Computed values

Compound	Symmetry	measured	Functional	Average volume per atom [Å³/atom]
K2Mg2SbAs	Imma	-	LDA	27.7
simple cubic germanium	-	Ge (Fd-3m): volume = 22.64 Å³/atom (298 K, diffraction)	LDA	18.5
TiNiGe₂	Pmn2₁	-	MACE-MPA-0 (machine-learned potential)	14.8
Ni₃Al₄	C2/m	-	EAM (force field)	13.9
In₆Te₅S	Cm	-	PBE+D3(BJ)	29.6
AuCuAl4	I422	-	EAM (force field)	17.3
Ni₂SbPS₆	P31m	-	rev-vdW-DF2	19.0
ZrTiV2Si8	C222	-	AM05	13.6